Computed values

the study of a defect in HSE06 (with r²SCAN+rVV10's lattice and size correction) run on Ge₈Se₇S (space group P1̄, No. 2), Bi replacing Ge (BiGe) finished: donor level below the CBM (HSE06) = 0.18 eV
r2SCAN run on LaMg₄Al₂ (space group Cmmm, No. 65) finished: mass per unit volume = 2.91 g cm⁻³, formation energy with respect to competing phases = 23 meV/atom, atomisation energy per atom = 2.78 eV atom⁻¹, DOS at E_F = 0.43 per eV per atom
r2SCAN run on Ca₄Ni₄Ge₃(041) surface (space group Cmcm, No. 63), ISPIN = 1 finished: specific surface energy = 0.98 J/m2
HSE06 run on smithsonite (ZnCO3) (space group R-3c) finished: volume = 9.5 Å^3/atom; vs experimental value: volume 9.39 Å³/atom (diffraction)
HSE06 run on BaSc₂Te₄ (space group Pnma, No. 62) finished: valence-band N_v*K* at the HSE06 level = 1.1, HSE06 hole effective mass along the lightest direction = 0.22 mₑ, maximum effective mass of holes over all directions with the HSE06 hybrid functional = 0.70 mₑ, HSE06 minimum direct VB1–VB2 splitting near the VBM = 0.08 eV, assured valence-band Fermi surface complexity factor N_v*K* from HSE06 = 1.1, assured hole density-of-states effective mass (HSE06) = 0.39 mₑ
r²SCAN+rVV10 run on Zn₂TeS (space group I4̄2d, No. 122) finished: theoretical bandgap = 2.03 eV; vs experimental value: ZnS0.5Te0.5 (alloy): band gap 2.36 eV
r²SCAN+U run on MgNiSi2O6 (space group C2/c), neutral O vacancy finished: change in net magnetic moment per vacancy = 0.00 μB
HSE06 run on LiCaN (space group Pnma, No. 62) finished: theoretical direct gap E_g^dir = 2.41 eV, mass per unit volume = 2.40 g cm⁻³, formation energy with respect to competing phases = -37 meV/atom
r2SCAN run on DyNiGa₅ (space group P4/mmm, No. 123) finished: bulk modulus B_0 = 91 GPa
r2SCAN run on Mg₂ZnP₂ (space group P3m1, No. 156) finished: mass per unit volume = 3.19 g cm⁻³, formation energy with respect to competing phases = 15 meV/atom, atomisation energy per atom = 2.97 eV atom⁻¹
r2SCAN run on Li₂BeGeO₄ (space group I4̄, No. 82) finished: bulk modulus B_0 = 110 GPa
r²SCAN+D4 run on Ga₂ZrI₆ (space group R3̄, No. 148) finished: bulk modulus B_0 = 12 GPa
RPBE run on Ta₂Mo₂C₃(311̄) surface (space group C2/m, No. 12) finished: CO adsorption energy (RPBE) = -1.306 eV
r2SCAN run on RuRh2 (space group Amm2) finished: net spin moment = 0.00 μB per atom
DD-RSH-CAM run on La₃GaO₆ (space group Cmc2₁, No. 36) finished: bandgap calculated with the DD-RSH-CAM functional = 6.77 eV
DD-RSH-CAM with spin-orbit coupling run on orthorhombic perovskite cadmium hafnate finished: theoretical bandgap = 4.97 eV
r2SCAN run on Ca7GaIr16O48 (space group Cm) finished: volume = 12.6 Å^3/atom
r2SCAN run on CrNbI₆ (space group R3, No. 146) finished: volume = 38.3 Å^3/atom
LDA run on Hf₆C(112̄1) surface (space group P3̄1m, No. 162) finished: WF = 4.11 eV
r²SCANh run on Cu₂HgIn₂S₅ (space group Cm, No. 8) finished: theoretical direct gap E_g^dir = 0.62 eV, mass per unit volume = 5.40 g cm⁻³, formation energy with respect to competing phases = 14 meV/atom
DD-RSH-CAM with spin-orbit coupling run on Mg₂AsN₃ (space group Cmc2₁, No. 36) finished: theoretical smallest vertical gap relative to the band gap E_g, both from DD-RSH-CAM = 0.07 eV
r2SCAN run on Ba19In9N9 (space group C2/m), neutral N vacancy finished: change in net magnetic moment per vacancy = 0.00 μB
r2SCAN run on ScGeO(100) surface (space group P4/nmm, No. 129) finished: WF = 3.78 eV
r²SCAN+rVV10 run on AgHg₂AlTe₄ (space group I4̄2m, No. 121) finished: volume = 32.4 Å^3/atom